Calculated properties

## NaAgTa2N4 (I-4)
vdW-DF3-opt1 results
volume: 14.9 Å³/atom

## ZnPbSe₂ (P4/mmm, #123)
MACE-MPA-0 (machine-learned potential) results
volume: 25.0 Å³/atom

## WSi2O6 (C2/c)
PET-OMat-S (machine-learned potential) results
volume: 12.7 Å³/atom

## Hf2TiPtS8 (P2/m)
HSE06+D3 results
volume: 20.9 Å³/atom

## Ag₂TlAlS₄ (I4̄, #82)
DFT (PBEsol) results
volume: 22.7 Å³/atom

## InGa₄P₃NSb (Cm, #8)
PET-OMat-S (machine-learned potential) results
volume: 21.1 Å³/atom

## Ti4Ir2Co (R-3m)
MACE-MPA-0 (machine-learned potential) results
volume: 16.0 Å³/atom

## Sc2CuGe2 (C2/m)
DFT (r2SCAN) results
volume: 17.4 Å³/atom

## W3Ta3Al2 (Pmm2)
DFT (r2SCAN) results
volume: 16.3 Å³/atom

## dizirconium silicide (P6̄2m, #189)
r2SCAN+SOC results
volume: 19.8 Å³/atom
measured: Zr2Si (I4/mcm): volume = 19.39 Å³/atom (diffraction)

## Cs₅HF₄ (I4/m, #87)
PET-MAD-S 1.6 (machine-learned potential) results
volume: 27.9 Å³/atom

## Hf₃NbAg₄Ge₈ (I4mm, #107)
PET-OMat-S (machine-learned potential) results
volume: 17.9 Å³/atom

## Y₃ScAl₂N₆ (C2/m, #12)
MACE-MPA-0 (machine-learned potential) results
volume: 12.7 Å³/atom

## Sc₂Pd₂Sn (P4/mbm, #127)
DFT (r2SCAN) results
volume: 18.9 Å³/atom

## ZnInGeAs₃ (Cm, #8)
DFT (r2SCAN) results
volume: 24.5 Å³/atom

## TaPt8 (I4/mmm)
PET-OMAD-S (machine-learned potential) results
volume: 15.1 Å³/atom

## Fr₄CuBr₃ (Cmmm, #65)
PET-MAD-S 1.6 (machine-learned potential) results
volume: 48.9 Å³/atom

## ordered Ga₂P₀.₅Sb₀.₅Bi (P4̄2m, #111)
rSCAN results
volume: 28.0 Å³/atom

## ordered Sn₀.₅Ge₀.₅Si₂N₄ (Pm, #6)
MACE-MPA-0 (machine-learned potential) results
volume: 11.8 Å³/atom

## Hf₅ZrS₃ (R3, #146)
PET-MAD-S 1.6 (machine-learned potential) results
volume: 19.5 Å³/atom

## ordered Hf₀.₂₅Zr₀.₇₅IrSb (P4̄2m, #111)
HSE12s+SOC results
volume: 21.2 Å³/atom

## perovskite barium stannate
DFT (PBEsol) results
volume: 14.0 Å³/atom
measured: volume = 13.87 Å³/atom (diffraction)

## ZnIn₂Se₂S₂ (Cmm2, #35)
vdW-DF results
volume: 28.2 Å³/atom

## Hf₃ZrTi₂S₄Se₈ (P1, #1)
r2SCAN+D3(BJ) results
volume: 23.3 Å³/atom

## TiW8 (I4/mmm)
DFT (PBEsol) results
volume: 15.6 Å³/atom

## Sc₃Zn₄Al₂ (C2/m, #12)
DFT (r2SCAN) results
volume: 17.6 Å³/atom

## Na₂TeF₆ (P312, #149)
DFT (r2SCAN) results
volume: 14.8 Å³/atom

## ordered Cd₀.₂₅Zn₀.₇₅Se₀.₆₂₅S₀.₁₂₅Te₀.₂₅ (Cm, #8)
Stillinger-Weber (force field) results
volume: 25.0 Å³/atom

## U₂O₂Te (I4/mmm, #139)
DFT (PBEsol) results
volume: 18.3 Å³/atom

## TiC (P63/mmc)
DFT (PBEsol) results
volume: 10.5 Å³/atom
measured: TiC (Fm-3m): volume = 10.13 Å³/atom (diffraction)

## BaCaScTaO₆ (F4̄3m, #216)
hybrid DFT (HSE06) results
volume: 13.4 Å³/atom

## Sr₂SnTe₃ (C2/c, #15)
DFT (r2SCAN) results
volume: 36.7 Å³/atom